Simulation summary

[PET-OMat-S (machine-learned potential)] ordered AuCl0.5I0.5 (R-3m) (remark: without LO-TO splitting): highest-frequency Γ mode without LO–TO splitting = 141 cm-1
[HSE06@PBE] PbS2O5 (P2_1/c), +3% biaxial strain in the (001) plane, other dimensions held: calculated band gap = 4.97 eV
[PET-OMAD-S (machine-learned potential)] ZnIn2S4 (Fd-3m): atomic volume = 21.2 Å³/atom [expt.: volume = 21.21 Å³/atom (diffraction)]
[DFT-PBEsol] In2GaAlO6 (R3): formation energy per atom = -2.05 eV atom⁻¹
[MACE-MPA-0 (machine-learned potential)] ZrGeSi2O8 (R3m): atomic volume = 21.5 Å³/atom
[DFT (r2SCAN)] tetragonal scheelite LuNbO4, at 5 GPa: lattice parameter a = 5.099 Å, lattice parameter c = 10.68 Å, ρ = 7.940 g cm⁻³, average nearest-neighbor distance ⟨dNN⟩ = 1.939 Å, average nearest-neighbor distance at the 8-coordinate Lu site = 2.292 Å
[DFT-PBE] Li8ZrO6 (R-3): atomic volume = 9.1 Å³/atom
[DFT-PBEsol] Zr2SiN4 (Pm): formation energy per atom = -1.24 eV atom⁻¹